Calculated properties

Task: estimate the MACE-MPA-0 (machine-learned potential) result for monoclinic ordered Mg0.375Cd0.125Zn0.5Te (#6).
Answer: mean atomic volume 32.5 A^3/atom

Q: What does DFT-LDA give for trigonal CPbSeSn (#156)?
A: The mean atomic volume is 23.8 A^3/atom.

Q: What does DFT (PBEsol) give for monoclinic MoO4Se (#10)?
A: The mean atomic volume is 11.5 A^3/atom.

Q: What does SevenNet-l3i5 (machine-learned potential) give for rhombohedral AlC3SiTi5 (#160)?
A: The mean atomic volume is 12.9 A^3/atom.

Task: estimate the AM05 result for rhombohedral Bi.
Answer: mean atomic volume 34.8 A^3/atom
Experimentally, it has a volume of 35.07 Å³/atom (78 K, diffraction).

Q: What does MACE-MPA-0 (machine-learned potential) give for cubic ordered AlAs0.25P0.75 (#215) (under biaxial strain of +1.5% in the (111) plane)?
A: The mean atomic volume is 21.7 A^3/atom.

Q: What does r2SCAN+D3(BJ)+SOC give for tetragonal ordered Hf0.5Zr0.5S2 (#115)?
A: The mean atomic volume is 20.3 A^3/atom.

Q: What does MACE-MPA-0 (machine-learned potential) give for rhombohedral O8SiWZr2 (#160) (uniaxially strained by +2.25% along [0001])?
A: The mean atomic volume is 26.4 A^3/atom.

Q: What does SevenNet-0 (machine-learned potential) give for Zr4ZnGeC2 (P-6m2) (-1.2% uniaxial strain along [11-20])?
A: The mean atomic volume is 17.0 A^3/atom.

Q: What does DFT (PBE) give for trigonal PbSeSn2Te2 (#156)?
A: The mean atomic volume is 31.8 A^3/atom.

Task: estimate the PBEsol+D3 result for monoclinic HNaS (#11).
Answer: mean atomic volume 16.0 A^3/atom

Q: What does MACE-MPA-0 (machine-learned potential) give for trigonal AlIn2N3 (#164)?
A: The mean atomic volume is 11.5 A^3/atom.